First-principles data

InGa2P2As (space group #156), at 6 GPa by DFT (PBEsol) (remark: without LO-TO splitting) -> highest zone-center phonon frequency 380 cm⁻¹
Ca2TiSnO6 (space group #123) by SevenNet-0 (machine-learned potential) (remark: without LO-TO splitting) -> highest zone-center phonon frequency 825 cm⁻¹
BaCaHg2O4 (space group #123) by MACE-MPA-0 (machine-learned potential) (remark: without LO-TO splitting) -> highest zone-center phonon frequency 475 cm⁻¹
CaMgS2 (space group R-3m) by DFT (PBEsol) (remark: without LO-TO splitting) -> highest zone-center phonon frequency 313 cm⁻¹
TiS2, sheet, on the lattice of ZrS2 by DFT (PBEsol) (remark: without LO-TO splitting) -> highest zone-center phonon frequency 310 cm⁻¹
Al2B2N2AsP (space group #187), +2.4% shear strain between [11-20] and [0001] by PBE+D3(BJ) (remark: without LO-TO splitting) -> highest zone-center phonon frequency 1011 cm⁻¹
CdHgSTe (space group P3m1) by SevenNet-0+D3(BJ) (machine-learned potential) (remark: without LO-TO splitting) -> highest zone-center phonon frequency 248 cm⁻¹
wurtzite InN, +3% biaxial strain in the (10-10) plane by PBE+D3 (remark: without LO-TO splitting) -> highest zone-center phonon frequency 523 cm⁻¹ [experimental value: InN (F-43m): highest zone-centre phonon 457 cm⁻¹ (film, Raman scattering)]
KLaCr2O6 (space group P4/mmm), at 4 GPa by DFT (PBE) (remark: without LO-TO splitting) -> highest zone-center phonon frequency 568 cm⁻¹
rock-salt GaN (space group Fm-3m), -3% biaxial strain in the (001) plane by DFT (PBE) (remark: without LO-TO splitting) -> highest zone-center phonon frequency 345 cm⁻¹ [experimental value: unstrained GaN (F-43m): highest zone-centre phonon 552 cm⁻¹]
MgHgZnTe3 (space group #156), -4.5% biaxial strain in the (0001) plane, other dimensions held by DFT (PBE) (remark: without LO-TO splitting) -> highest zone-center phonon frequency 289 cm⁻¹
Cs2LiLaI6 (space group #225) by BLYP (remark: without LO-TO splitting) -> highest zone-center phonon frequency 167 cm⁻¹
K2CuGaCl6 (space group #225) by DFT (PBEsol) (remark: without LO-TO splitting) -> highest zone-center phonon frequency 285 cm⁻¹
Sc5InN6 (space group #12) by PET-MAD-S 1.6+D3(BJ) (machine-learned potential) (remark: without LO-TO splitting) -> highest zone-center phonon frequency 665 cm⁻¹
Cr3Ge (space group #223) by DFT (PBEsol) (remark: without LO-TO splitting) -> highest zone-center phonon frequency 330 cm⁻¹
TlAlTe2 (space group I4/mcm) by PET-OMAD-S (machine-learned potential) (remark: without LO-TO splitting) -> highest zone-center phonon frequency 327 cm⁻¹
ZnSe (space group #129), -3% biaxial strain in the (001) plane by PBEsol+D3(BJ)-ATM (remark: without LO-TO splitting) -> highest zone-center phonon frequency 261 cm⁻¹ [experimental value: unstrained ZnSe (zinc blende, F-43m): highest zone-centre phonon 205 cm⁻¹ (powder, 300 K, Raman scattering)]
HfTe2 (space group P-3m1), +2% biaxial strain in the (0001) plane, other dimensions held by PBE+D3(BJ) (remark: without LO-TO splitting) -> highest zone-center phonon frequency 178 cm⁻¹
SnPbSe2 (space group R-3m), -3.6% biaxial strain in the (10-10) plane by PET-MAD-S 1.6 (machine-learned potential) (remark: without LO-TO splitting) -> highest zone-center phonon frequency 143 cm⁻¹
Ca3Mg (space group #225) by PET-OMat-S (machine-learned potential) (remark: without LO-TO splitting) -> highest zone-center phonon frequency 175 cm⁻¹
PbSnS2 (space group #166), on the lattice of PbSnSe2 by DFT (PBEsol) (remark: without LO-TO splitting) -> highest zone-center phonon frequency 203 cm⁻¹
Sn3C2Ge (space group #156) by PET-OMAD-S (machine-learned potential) (remark: without LO-TO splitting) -> highest zone-center phonon frequency 624 cm⁻¹
β-SiC, +1.5% biaxial strain in the (001) plane, other dimensions held by PBEsol+D3 (remark: without LO-TO splitting) -> highest zone-center phonon frequency 787 cm⁻¹ [experimental value: unstrained SiC (3C (zinc blende), F-43m): highest zone-centre phonon 797.5 cm⁻¹ (292 K, FTIR reflectance)]
AgMo3 (space group P4/mmm) by EAM (force field) (remark: doubtful: it relaxed to a cell whose proportions differ from the given one's by over 8%; without LO-TO splitting) -> highest zone-center phonon frequency 213 cm⁻¹